Computed values

1. NaHoGe2Te4 [P21/m]: hybrid DFT (HSE06) (remark: 4f levels left out) calculated Eg^dir 1.22 eV, calculated band gap in the presence of spin-orbit coupling 1.17 eV
2. monoclinic LuMgAlSiO6 [Pc]: DFT (r2SCAN) calculated Eg^dir 6.85 eV
3. orthorhombic scandium tungstate: hybrid DFT (HSE06) calculated Eg^dir 5.85 eV, mass per unit volume 4.37 g/cc, energy above the lowest-energy combination of other phases -56 meV/atom [experiment: density 4440 kg/m³]
4. V2O5 [Cc]: DFT (r2SCAN) calculated Eg^dir 2.10 eV [experiment: V2O5 (Pmmn): smallest direct gap 2.3 eV (powder, diffuse reflectance)]
5. monoclinic TlScSiSeS3 [P21]: hybrid DFT (HSE06) calculated Eg^dir 3.04 eV, calculated band gap in the presence of spin-orbit coupling 2.94 eV
6. monoclinic KCuU2V2O12 [P21/c]: r²SCANh calculated Eg^dir 2.44 eV, mass per unit volume 4.45 g/cc
7. rhombohedral Ga2Al2Ge3SiSe4 [R3m]: hybrid DFT (HSE06) calculated Eg^dir 1.34 eV, calculated band gap in the presence of spin-orbit coupling 1.28 eV
8. trigonal Bi2Mg4O9 [P-3c1]: hybrid DFT (HSE06) calculated Eg^dir 2.85 eV
9. rhombohedral lanthanum aluminum oxide: hybrid DFT (HSE06) calculated Eg^dir 5.52 eV, mass per unit volume 6.55 g/cc, energy above the lowest-energy combination of other phases -44 meV/atom [experiment: band gap 5.6 eV (single crystal, optical measurement), density 6.51 g/cm³ (rhombohedral perovskite)]
10. tetragonal AgInSiS4 [I-4]: hybrid DFT (HSE06) calculated Eg^dir 3.25 eV
11. triclinic Fr2PbO2 [P-1]: hybrid DFT (HSE06) calculated Eg^dir 2.60 eV, calculated band gap in the presence of spin-orbit coupling 2.59 eV
12. monoclinic NaMgZnBeScSe5 [Pm]: DFT (r2SCAN) calculated Eg^dir 1.11 eV
13. monoclinic KCu3Ni3Sc(P2O7)4 [P2]: HSEsol calculated Eg^dir 3.50 eV, mass per unit volume 4.03 g/cc, energy above the lowest-energy combination of other phases 43 meV/atom
14. GaAl4As5 [Cmc21]: hybrid DFT (HSE06) calculated Eg^dir 2.31 eV, calculated band gap in the presence of spin-orbit coupling 2.17 eV
15. ZnHfN2 [Pna21]: hybrid DFT (HSE06) calculated Eg^dir 4.30 eV
16. BaAg2SiS4 [I-42m]: hybrid DFT (HSE06) calculated Eg^dir 2.63 eV, calculated band gap in the presence of spin-orbit coupling 2.04 eV, mass per unit volume 4.55 g/cc, energy above the lowest-energy combination of other phases -34 meV/atom [experiment: smallest direct gap 2.7 eV (powder, diffuse reflectance), band gap 2.2 eV (powder, diffuse reflectance)]
17. Hf3NiPt2Sn3 [Imm2]: hybrid DFT (HSE06) calculated Eg^dir 1.13 eV, calculated band gap in the presence of spin-orbit coupling 0.72 eV
18. orthorhombic Ba3HgSnSe2S2F4 [C2221]: hybrid DFT (HSE06) calculated Eg^dir 2.50 eV, calculated band gap in the presence of spin-orbit coupling 2.40 eV
19. hexagonal CsZnP [P63/mmc]: hybrid DFT (HSE06) calculated Eg^dir 1.43 eV, calculated band gap in the presence of spin-orbit coupling 1.09 eV
20. orthorhombic GaAsSe [Pbam]: hybrid DFT (HSE06) calculated Eg^dir 2.08 eV, calculated band gap in the presence of spin-orbit coupling 2.03 eV
21. orthorhombic BeGeN2 [Pbam]: hybrid DFT (HSE06) calculated Eg^dir 4.83 eV [experiment: BeGeN2 (Pmc21): band gap 4.9 eV (powder, diffuse reflectance)]
22. monoclinic Th2ZrO6 [C2/c]: DFT (r2SCAN) calculated Eg^dir 4.72 eV, calculated band gap in the presence of spin-orbit coupling 4.64 eV
23. rock-salt lead(II) selenide [Fm-3m]: hybrid DFT (HSE06) calculated Eg^dir 0.75 eV, calculated band gap in the presence of spin-orbit coupling 0.18 eV [experiment: smallest direct gap 0.29 eV (rocksalt, 300 K), band gap 0.26 eV (halite, 298 K)]
24. monoclinic CaAl3BO7 [P21/c]: hybrid DFT (HSE06) calculated Eg^dir 6.47 eV, mass per unit volume 2.97 g/cc, energy above the lowest-energy combination of other phases 69 meV/atom
25. rhombohedral KIn(SH)3 [R-3]: hybrid DFT (HSE06) calculated Eg^dir 3.95 eV, calculated band gap in the presence of spin-orbit coupling 3.73 eV
26. double perovskite strontium aluminum tantalate: hybrid DFT (HSE06) calculated Eg^dir 5.28 eV, calculated band gap in the presence of spin-orbit coupling 5.18 eV, mass per unit volume 6.76 g/cc, energy above the lowest-energy combination of other phases -38 meV/atom
27. monoclinic Y7ScO12 [C2/c]: hybrid DFT (HSE06) calculated Eg^dir 5.54 eV
28. ordered inverse spinel magnesium orthotitanate: hybrid DFT (HSE06) calculated Eg^dir 5.24 eV
29. rhombohedral VW6O12 [R-3]: hybrid DFT (HSE06) calculated Eg^dir 1.03 eV
30. hexagonal GeAs (germanium arsenide) [P63/m]: hybrid DFT (HSE06) calculated Eg^dir 1.98 eV [experiment: GeAs (monoclinic layered, C2/m): band gap 0.8 eV (single crystal, 77 K, scanning tunnelling spectroscopy)]
31. tetragonal MgAl4SiAs6 [P-421m]: hybrid DFT (HSE06) calculated Eg^dir 2.02 eV, calculated band gap in the presence of spin-orbit coupling 1.94 eV
32. KBTeO5 [Pna21]: hybrid DFT (HSE06) calculated Eg^dir 4.12 eV